Computed values

Q: What does DFT-PBEsol give for tetragonal Sr2BiH2 (I4/mmm, #139)?
A: The atomic volume is 23 Å³ per atom.

Task: estimate the OFR2 result for tetragonal ordered Zr0.5Ti0.5GeO4 (I-4, #82).
Answer: atomic volume 10 Å³ per atom

Task: estimate the DFT (r2SCAN) result for In2B4N3P3 (C222).
Answer: atomic volume 12 Å³ per atom

Task: estimate the GFN1-xTB (tight binding) result for trigonal TiWS3Se (P3m1, #156) (remark: doubtful: it relaxed to a cell whose proportions differ from the given one's by over 8%).
Answer: atomic volume 17 Å³ per atom

Task: estimate the DFT-PBEsol result for rhombohedral K3Sc2AlSb3H3 (R3, #146).
Answer: atomic volume 27 Å³ per atom

Task: estimate the PET-OMat-S (machine-learned potential) result for Ba4SiGeO8 (Pmn21) (at 8 GPa).
Answer: atomic volume 16 Å³ per atom

Q: What does PET-OMat-S (machine-learned potential) give for rhombohedral ZnAlPS (R3m, #160)?
A: The atomic volume is 21 Å³ per atom.

Q: What does hybrid DFT (HSE06) give for orthorhombic ZrPd3Au2 (Cmmm, #65)?
A: The atomic volume is 17 Å³ per atom.

Task: estimate the vdW-DF3-opt1 result for orthorhombic HfGe2 (Cmcm, #63).
Answer: atomic volume 17 Å³ per atom
Experimentally, it has a volume of 18.03 Å³/atom (diffraction).

Task: estimate the DFT (r2SCAN) result for HgIn4Sb4S (R3m).
Answer: atomic volume 34 Å³ per atom

Q: What does DFT-PBEsol give for monoclinic Ga4Al3N5AsP (Cm, #8)?
A: The atomic volume is 13 Å³ per atom.

Q: What does BLYP+U give for CoIr3Sb4S4 (R3)?
A: The atomic volume is 20 Å³ per atom.

Task: estimate the HISS result for tetragonal ScPtPd2 (P4/mmm, #123).
Answer: atomic volume 16 Å³ per atom

Q: What does PET-OMat-S+D3(BJ) (machine-learned potential) give for orthorhombic ordered Cd0.75Zn0.25Te (Amm2, #38) (uniaxial [100] strain of +1.5%)?
A: The atomic volume is 33 Å³ per atom.

Q: What does PET-OMat-S (machine-learned potential) give for monoclinic YGe (P2_1/m, #11)?
A: The atomic volume is 23 Å³ per atom.

Task: estimate the DFT (r2SCAN) result for tetragonal RuAl3 (P4_2/mnm, #136).
Answer: atomic volume 17 Å³ per atom

Q: What does PET-OMat-S (machine-learned potential) give for hexagonal Ni6Ge2Si (P-62m, #189) (biaxially strained by +1% in the (0001) plane)?
A: The atomic volume is 12 Å³ per atom.

Q: What does vdW-DF-cx give for LuNi2Si2 (I4/mmm)?
A: The atomic volume is 14 Å³ per atom.

Q: What does DFT-PBEsol give for tetragonal LaPtP (I4_1md, #109)?
A: The atomic volume is 21 Å³ per atom.

Task: estimate the r2SCAN+D3(BJ) result for rhombohedral Sn3TeSe8 (R-3m, #166).
Answer: atomic volume 27 Å³ per atom

Q: What does DFT (r2SCAN) give for orthorhombic BAl3P3Sb (Amm2, #38)?
A: The atomic volume is 20 Å³ per atom.

Task: estimate the DFT (r2SCAN) result for Rb2PdF5 (P4/mmm) (at 5 GPa).
Answer: atomic volume 16 Å³ per atom

Q: What does MACE-MPA-0 (machine-learned potential) give for tetragonal ordered Ta0.5Nb0.5Co3Al2 (I4/mmm, #139) (biaxially strained by -2.25% in the (001) plane)?
A: The atomic volume is 12 Å³ per atom.

Q: What does DFT (LDA) give for cubic Sr2WAlO6 (Fm-3m, #225)?
A: The atomic volume is 11 Å³ per atom.